Computed values

When Cu5NiSn2 (space group Amm2) (-3% biaxial strain in the (010) plane, other dimensions held) is calculated with LDA (remark: doubtful), the energy relative to the unstrained cell is 29.72 meV/atom. When CsGeI2Br (space group Pmmm) is calculated with GGA-PBEsol, the longest distance from Cs to its first shell of neighbours is 4.819 Å. When Ti2NbTa2C5 (space group R3m) (-3% uniaxial strain along [1-100]) is calculated with PET-OMat-S (machine-learned potential), the energy relative to the unstrained cell is 13.23 meV/atom and the uniaxial stress, positive in tension is -13.09 GPa. We ran GGA-PBEsol on TiGeSi (space group F222) (+3% uniaxial strain along [100], other dimensions held) and found that its density of states within about 0.2 eV of the Fermi level is 0.356 states/eV per atom, its energy relative to the unstrained cell is 9.939 meV/atom and its uniaxial stress, positive in tension is 7.711 GPa. When CuAl7 (space group C2/m) (-3.6% biaxial strain in the (001) plane) is calculated with GGA-PBEsol, the density of states within about 0.2 eV of the Fermi level is 0.361 states/eV per atom, the energy relative to the unstrained cell is 20.24 meV/atom and the mean in-plane stress, positive in tension is -5.985 GPa. We ran LDA on perovskite MgGeO3 (space group Pnma) (-0.5% biaxial strain in the (001) plane) and found that its volume is 9.0 Å³/atom. In the lab, unstrained MgGeO3 (C2/c) shows a volume of 10.88 Å³/atom (293 K, diffraction). We ran GGA-PBE on AuCuNiSn (space group Pmn21) (+0.5% uniaxial strain along [001]) and found that its volume is 15.6 Å³/atom. We ran GGA-PBEsol on Mg7Sn (space group P-6m2) (remark: doubtful: the k-mesh, or the interpolation on it, may be too coarse) and found that its lattice constant a is 6.266 Å and its lattice constant c is 5.288 Å. We ran GW (G0W0 from PBEsol) on alpha-Li2O and found that its calculated band gap is 7.37 eV. In experiments on Li2O (Fm-3m), the band gap is 8.0 eV (single crystal). When Pd4Au3Ag2In3 (space group P-3m1) (at 12 GPa) is calculated with LDA, the density of states within about 0.4 eV of the Fermi level is 0.321 states/eV per atom. When Ru4PdNi3Si4 (space group Pm) (-0.5% uniaxial strain along [010]) is calculated with LAK, the calculated band gap is 0.00 eV. We ran GGA-PBE on Mg4CBr4 (space group I4/mmm) and found that its density is 3.906 g/cm³, its mean distance to the nearest neighbour is 2.591 Å, its lattice constant a is 4.789 Å, its lattice constant c is 15.90 Å and its mean distance from the Mg site to its first shell of neighbours is 2.362 Å. When an isolated sheet of TaMoS4 (+1% uniaxial strain in its plane, at right angles to a shortest lattice vector, other dimensions held) is calculated with PBE+SOC, the density of states within about 0.2 eV of the Fermi level is 0.443 states/eV per atom. We ran GGA-PBE on Cu (space group Fm-3m) and found that its density of states within about 0.2 eV of the Fermi level is 0.307 states/eV per atom and its mean Fermi velocity is 10.79 10⁵ m/s. When GeSi5N8 (space group I-4) (-0.75% uniaxial strain along [110]) is calculated with SevenNet-l3i5 (machine-learned potential), the volume is 10.0 Å³/atom. We ran SevenNet-l3i5 (machine-learned potential) on SiC (space group R-3m) (+1.6% uniaxial strain along [11-20], other dimensions held) and found that its energy relative to the unstrained cell is 3.394 meV/atom and its uniaxial stress, positive in tension is 5.967 GPa. We ran WC on CrTiCN (space group Cm) (remark: doubtful: it includes the strain energy of another functional's geometry) and found that its formation energy is -0.83 eV/atom. When Mg3SSe2 (space group I-4m2) is calculated with GGA-PBEsol, the elastic constant C33 is 61.61 GPa, the elastic constant C44 is 23.69 GPa, the Poisson's ratio (Hill average) is 0.359, the longitudinal speed of sound in a polycrystal is 4.983 km/s, the transverse speed of sound in a polycrystal is 2.338 km/s and the elastic Debye temperature is 268.4 K. We ran WC on V3Te2Se (space group P-6m2) and found that its density of states within about 0.2 eV of the Fermi level is 0.885 states/eV per atom, its spin polarisation near the Fermi level is 51.38 % and its largest spin moment on one atom is 1.800 μB. We ran GGA-PBEsol on TiSiC2 (space group P3m1) and found that its volume is 11.6 Å³/atom. When CoAl2 (space group P-3m1) (at 8 GPa) is calculated with GGA-PBE, the density of states within about 0.2 eV of the Fermi level is 0.593 states/eV per atom, the spin polarisation near the Fermi level is 0.24 % and the largest spin moment on one atom is 0.407 μB. When Hf4CN3 (space group Cmmm) (-0.5% biaxial strain in the (001) plane) is calculated with GGA-PBE, the density of states within about 0.2 eV of the Fermi level is 0.271 states/eV per atom, the energy relative to the unstrained cell is 1.001 meV/atom and the mean in-plane stress, positive in tension is -2.680 GPa. We ran PW91 on TiTa2Si6 (space group C222) (+1.6% uniaxial strain along [100]) and found that its density of states within about 0.2 eV of the Fermi level is 0.236 states/eV per atom. When wurtz-stannite Cu2ZnSiS4 is calculated with GGA-PBEsol, the lattice constant a is 7.284 Å, the lattice constant b is 6.373 Å, the lattice constant c is 6.089 Å, the density is 4.098 g/cm³, the mean distance to the nearest neighbour is 2.199 Å and the shortest distance from S to its first shell of neighbours is 2.147 Å. Experiment gives Cu2ZnSiS4 (Pmn21) a = 7.437, b = 6.4, c = 6.139 Å (single crystal, 296 K, single-crystal X-ray diffraction, on the paper's own axes) and a density of 3.94 g/cm³ (orthorhombic). We ran LDA on 2H-YCuO2 (at 9 GPa) and found that its mean electron effective mass is 0.69 m_e. When Mn2NiS2Se (space group P3m1) is calculated with GGA-PBE (remark: doubtful), the density of states within about 0.2 eV of the Fermi level is 0.511 states/eV per atom, the spin polarisation near the Fermi level is 26.08 % and the largest spin moment on one atom is 3.871 μB. We ran LDA on MgMnTe2 (space group P-4m2) (+2.4% uniaxial strain along [001], other dimensions held) and found that its net magnetic moment is 0.00 μB/atom. When Sr3SbCl3 (space group Pm-3m) is calculated with GGA-PBEsol (remark: without LO-TO splitting), the highest zone-center phonon frequency is 185 cm-1. When HfSSe (space group P3m1) (-4.5% uniaxial strain along [0001]) is calculated with MACE-MPA-0+D3(BJ) (machine-learned potential), the volume is 21.9 Å³/atom. We ran r²SCAN on β-Sn3N4 and found that its mean electron effective mass is 0.11 m_e. When an isolated sheet of TiSe2 is calculated with r²SCAN, the density of states within about 0.2 eV of the Fermi level is 0.249 states/eV per atom. When Pb3ZrTi2O9 (space group Cmmm) is calculated with MACE-MPA-0+D3(BJ) (machine-learned potential), the formation energy is -2.52 eV/atom.